At the AM05 level, monoclinic ordered GaAs0.5P0.5 (Cm) (-1% axial strain in the [001] direction) shows a computed band gap of 1.0 eV. Experiment gives unstrained GaAs0.5P0.5 (alloy, F-43m) a band gap of 2.0 eV (300 K).
According to rev-vdW-DF2, Pb8C7Ge (P3m1) has a density of states within about 0.4 eV of the Fermi level of 0.181 states/eV per atom.
At the PBE+D3(BJ) level, hexagonal WMoS2Se2 (P-6m2) (-0.75% axial strain in the [1-100] direction) shows a hole mass (harmonic mean over directions) of 0.773 m_e, an energy relative to the unstrained cell of 0.686 meV/atom and a uniaxial stress, positive in tension of -1.586 GPa.
According to PBE, GaNbC2 (P63mc) (remark: doubtful: it includes the strain energy of another functional's geometry) has an energy of formation of 0.3 eV/atom.
According to HSE06, cubic CdGa2S4 (Fd-3m) (lattice parameters set to CdIn2S4 values) has a computed smallest direct gap of 1.751 eV. In the lab, unstrained CdGa2S4 (thiogallate, I-4) shows a smallest direct gap of 3.25 eV (300 K, forbidden transition, optical).
At the rSCAN level, a nanosheet of HfSeS (remark: doubtful) shows an ionization energy of 6.2 eV.
At the PET-OMat-S (machine-learned potential) level, rhombohedral InGaPAs (R3m) shows a volume of 25 Å³/atom.
According to PBEsol, orthorhombic ordered Ga0.2Al0.8Sb (Imm2) (-0.75% isotropic strain within the (100) plane) (remark: doubtful) has a mean electronic relative permittivity of 12.95 and a long-wavelength refractive index (mean over directions) of 3.599.
According to r²SCAN, tetragonal V2CN (P4/mmm) has a volume of 9 Å³/atom.
According to LDA, Ta3NbC4 (Cmmm) has a density of states within about 0.2 eV of the Fermi level of 0.332 states/eV per atom.
At the r2SCAN+rVV10 level, trigonal MoSSe (P3m1) shows a volume of 19 Å³/atom.
According to PET-MAD-S 1.6 (machine-learned potential), trigonal CaMg2Bi2 (P-3m1) (-1.5% axial strain in the [0001] direction) has a lowest optical phonon at the zone centre (negative if imaginary) of 57.83 cm⁻¹.
According to PET-OMat-S (machine-learned potential), cubic MnCo (Pm-3m) (under biaxial strain of +3% in the (111) plane, other dimensions fixed) has an energy relative to the unstrained cell of 26.32 meV/atom and a mean in-plane stress, positive in tension of 12.45 GPa.
According to PBEsol, rhombohedral Li8HfO6 (R-3) (under biaxial strain of +2.4% in the (11-20) plane, other dimensions fixed) has an energy relative to the unstrained cell of 7.044 meV/atom and a mean in-plane stress, positive in tension of 5.331 GPa.
At the PBE level, trigonal MnGeN2 (P3m1) (under biaxial strain of +2% in the (0001) plane, other dimensions fixed) (remark: not the ground state; doubtful) shows a density of states within about 0.2 eV of the Fermi level of 0.596 states/eV per atom, a spin polarisation near the Fermi level of 8.13 % and an energy relative to the unstrained cell of 1.458 meV/atom.
At the r2SCAN+rVV10 level, hexagonal NbPBr (P-6m2) (remark: doubtful) shows a density of states within about 0.2 eV of the Fermi level of 0.395 states/eV per atom.